Simulation summary

Q: What does r2SCAN meta-GGA give for rhombohedral ScInTe<sub>2</sub> (No. 166)?
A: The lattice constant a is 4.236 Å, the lattice constant c is 23.87 Å, the density is 5.572 g/cm³ and the mean distance to the nearest neighbour is 3.061 Å.

Task: estimate the DFT (PBEsol) result for monoclinic InSi<sub>3</sub>C<sub>3</sub>N (No. 6).
Answer: hole mass (harmonic mean over directions) 0.638 m_e, shear modulus (Hill average) 136.8 GPa, Young's modulus (Hill average) 334.2 GPa, Poisson's ratio (Hill average) 0.221 and Vickers hardness (empirical estimate) 20.66 GPa

Q: What does DFT-LDA give for tetragonal Na<sub>2</sub>MgPbSe<sub>4</sub> (No. 82) (at 1 GPa) (remark: doubtful: it relaxed to a cell whose proportions differ from the given one's by over 8%)?
A: The volume is 26.5 Å³/atom.

Task: estimate the PET-OMat-S (machine-learned potential) result for trigonal In<sub>3</sub>AlN<sub>3</sub>Sb (No. 156).
Answer: formation energy 0.04 eV/atom

Q: What does DFT-LDA give for rhombohedral ScAlO<sub>3</sub> (No. 167)?
A: The volume is 9.2 Å³/atom.
Measurements on ScAlO3 (Pnma) find a volume of 9.30 Å³/atom (283 K, diffraction).

Q: What does DD-RSH-CAM+SOC give for orthorhombic Ag<sub>2</sub>ZnSiS<sub>2</sub>Se<sub>2</sub> (No. 42) (on the lattice of Ag2CdSiS2Se2)?
A: The computed band gap is 1.73 eV.

Q: What does DFT-LDA give for L12 Ni<sub>3</sub>Al (+2% uniaxial strain along [001])?
A: The magnetic moment is 0.08 μB/atom.
Experimentally, unstrained Ni3Al (Pm-3m) has a net moment of 0.0563 μB/atom (at a low temperature).

Q: What does HSE06 hybrid DFT give for tetragonal Sc<sub>2</sub>SbTe (No. 123)?
A: The formation energy is -1.23 eV/atom.